{"formula": "Al5NbTi2", "sg": "I4/mmm, no. 139", "case": "applied [100]–[001] shear of +4.5%", "xc": "BEEF-vdW", "mean density of states in a window of roughly ±0.2 eV centred on EF [states/eV per atom]": 0.636}
{"formula": "SnCu4Mg3", "sg": "I4/mmm, no. 139", "case": "keeping the Mg3Cu4Al lattice", "xc": "PET-OMat-S (machine-learned potential)", "elastic stiffness c44 [GPa]": 71.67, "Poisson's ratio (Hill)": 0.327, "longitudinal sound velocity vl (polycrystalline) [km/s]": 4.973, "transverse wave speed cT in a polycrystalline solid [km/s]": 2.521, "elastic-constant Debye temperature TD [K]": 342.6}
{"formula": "YSc4InN6", "sg": "P2/m", "case": "on the lattice of YSc4GaN6", "xc": "r²SCAN", "theoretical smallest direct gap [eV]": 0.877}
{"formula": "PdPt6Fe5", "sg": "Cmmm, no. 65", "xc": "PET-OMat-S (machine-learned potential)", "G_VRH [GPa]": 78.02, "aggregate Young's modulus Y (VRH) [GPa]": 205.2, "Poisson's ratio (Hill)": 0.315, "longitudinal sound velocity vl (polycrystalline) [km/s]": 4.375, "transverse wave speed cT in a polycrystalline solid [km/s]": 2.274, "elastic-constant Debye temperature TD [K]": 312.3}
{"formula": "TiHf4S5Se5", "sg": "P3m1, no. 156", "xc": "LDA", "remark": "doubtful: the gap is so narrow that the bands may be crossed or inverted", "theoretical smallest direct gap [eV]": 0.113}
{"formula": "Ir5Ni", "sg": "Cmmm", "xc": "SevenNet-l3i5 (machine-learned potential)", "compression modulus [GPa]": 319}
{"formula": "AgCuTiF8", "sg": "P3m1, no. 156", "case": "under 16 GPa pressure", "xc": "PBEsol", "remark": "doubtful", "magnetization M [μ_B/atom]": 0.01}
{"formula": "Nb3Ta5", "sg": "Im-3m, no. 229", "xc": "rev-vdW-DF2", "V/N [Å3/atom]": 17.9}
{"formula": "BNH5Cl", "sg": "Cmc21", "xc": "LDA", "V/N [Å3/atom]": 8.6, "experiment": "volume = 10.29 Å³/atom (150 K, diffraction)"}
{"formula": "CuP2VS6", "sg": "P2/c, no. 13", "xc": "HSE06+D3(BJ)", "remark": "not the ground state", "magnetization M [μ_B/atom]": 0.20}
{"formula": "NiGe2SeTe2", "sg": "I4/mmm, no. 139", "case": "keeping the SnGe2SeTe2 lattice", "xc": "HSE06", "theoretical energy gap [eV]": 0.00}
{"formula": "W3SeS", "sg": "Cmcm, no. 63", "xc": "BEEF-vdW", "ΔHf [eV atom⁻¹]": 0.07}